According to revM11, Bi2TeO6 (Cmce) has a calculated lowest direct band-gap energy E_dir of 7.722 eV and a median photon energy of the optical transitions of 13.47 eV.
According to DFT-HSE06, SbAlO3 (Cm) has a calculated lowest direct band-gap energy E_dir of 3.994 eV and a median photon energy of the optical transitions of 8.765 eV.
According to rev-vdW-DF2, alpha-germanium selenide ((001) in-plane biaxial strain of +3%, no out-of-plane cell relaxation) has a calculated lowest direct band-gap energy E_dir of 0.860 eV. When unstrained GeSe (Pnma) is measured, the smallest direct gap is 1.15 eV (single crystal, room-temperature absorption).
According to GAM, C3H9ClGe (#11) (constrained to the C3H9ClSi lattice) has a calculated lowest direct band-gap energy E_dir of 5.348 eV.
At the HSE06+D3(BJ) level, C12F8AuN5O3 (#5) shows a calculated lowest direct band-gap energy E_dir of 2.863 eV.
According to DFT-PBEsol, BeAg2HfS4 (#121) has a calculated lowest direct band-gap energy E_dir of 1.845 eV.
At the DFT-r2SCAN level, ordered Ga0.25Al0.75P0.5Sb0.5 (#8) (+1% (001) biaxial strain) shows a calculated lowest direct band-gap energy E_dir of 0.757 eV.
According to r²SCANh, C6H11NO2 (#2) has a calculated lowest direct band-gap energy E_dir of 6.281 eV.
According to DFT-HSE06, SiN (Pnnm) has a calculated lowest direct band-gap energy E_dir of 3.394 eV, a shear modulus (VRH average) of 96.23 GPa, a Hill Young's modulus EH of 244.0 GPa, a νH of 0.268, a polycrystalline longitudinal elastic wave velocity vl of 10.39 km/s and a transverse sound velocity vt of the polycrystalline aggregate of 5.850 km/s.
At the r²SCAN+rVV10 level, silicon phosphide (SiP) (#166) shows a calculated lowest direct band-gap energy E_dir of 2.261 eV. As measured, SiP (Cmc21) has a band gap of 1.71 eV.
At the B1WC level, C10H12P2 (#2) shows a calculated lowest direct band-gap energy E_dir of 3.690 eV.
At the DFT-HSE06 level, tin disulfide (SnS2) (#166) shows a calculated lowest direct band-gap energy E_dir of 2.512 eV. In the lab, SnS2 (P-3m1) shows a smallest direct gap of 2.88 eV (optical measurement).
At the GW (G0W0@PBE) level, hexagonal diamond silicon shows a calculated lowest direct band-gap energy E_dir of 1.657 eV. Experimentally, Si (Fd-3m) has a smallest direct gap of 3.37 eV (298 K).
At the HSE12s level, YLa2O4Cl (#123) shows a calculated lowest direct band-gap energy E_dir of 4.673 eV.
At the HSE06+D3 level, C14H4Te12 (P-1) shows a calculated lowest direct band-gap energy E_dir of 1.220 eV.
At the DFT-HSE06 level, chalcopyrite CuBSe2 (#122) (under 12 GPa pressure) shows a calculated lowest direct band-gap energy E_dir of 2.104 eV and an orientationally averaged effective hole mass (harmonic average) of 0.355 m0.
At the rev-vdW-DF2 level, AuNCO (#148) shows a calculated lowest direct band-gap energy E_dir of 1.806 eV.
At the PBEsol+D3(BJ) level, C2H12In2N2 (#14) shows a calculated lowest direct band-gap energy E_dir of 4.039 eV.
According to DD-RSH-CAM, niobium(V) oxide (Nb2O5) (#2) (under 4 GPa pressure) has a calculated lowest direct band-gap energy E_dir of 5.204 eV. Experimentally, Nb2O5 (orthorhombic T-phase, Pbam) at ambient pressure has a band gap of 3.42 eV (powder, UV-vis spectroscopy).
According to WC, AgVF6 (#148) has a calculated lowest direct band-gap energy E_dir of 1.111 eV.
According to PBE0, WSnO4 (Pnna) (+1.2% shear strain between [010] and [001]) (remark: doubtful: the differences between the cells may be largely numerical noise or rounding) has a calculated lowest direct band-gap energy E_dir of 2.924 eV. In the lab, unstrained WSnO4 (β, P213) shows a band gap of 2.7 eV (approximate).
According to HSEsol, BaCu2O2 (#141) (-3% (110) biaxial strain) has a calculated lowest direct band-gap energy E_dir of 2.288 eV.
According to PBE0-1/3, copper selenophosphate (Cu3PSe4) (#31) (-3% (001) biaxial strain) has a calculated lowest direct band-gap energy E_dir of 2.607 eV. In experiments on unstrained Cu3PSe4 (Pmn21), the band gap is 1.35 eV (optical band gap).
According to DFT-PBEsol, CBr2S4 (#33) has a calculated lowest direct band-gap energy E_dir of 1.743 eV.
According to DFT-HSE06, Ca3HfGeO7 (I4mm) has a calculated lowest direct band-gap energy E_dir of 5.124 eV.
According to DFT (LDA), GaAl5P4As2 (#8) ((001) in-plane biaxial strain of +2%, no out-of-plane cell relaxation) has a calculated lowest direct band-gap energy E_dir of 1.391 eV.
At the RS-DDH level, SrTa2V2O11 (Cm) shows a calculated lowest direct band-gap energy E_dir of 4.724 eV.
According to DFT-r2SCAN, TlLiZnS2 (I-4m2) has a calculated lowest direct band-gap energy E_dir of 2.160 eV.
According to GLLB-SC, chalcopyrite copper aluminum ditelluride has a calculated lowest direct band-gap energy E_dir of 2.425 eV. Experiment gives it a band gap of 2.18 eV (single crystal, 80 K, absorption edge from transmission and reflection).
According to PBEsol0, ordered Cs2Mg0.5Cd0.5Ge (#12) (constrained to the Cs4MgCdPb2 lattice) has a calculated lowest direct band-gap energy E_dir of 0.871 eV.
According to M06-HF, wolframite-type ScTaO4 (P2/c) (+1.2% uniaxial strain along [010]) has a calculated lowest direct band-gap energy E_dir of 12.79 eV.
At the DFT-PBEsol level, Ta2MoO8 (#35) shows a calculated lowest direct band-gap energy E_dir of 1.604 eV.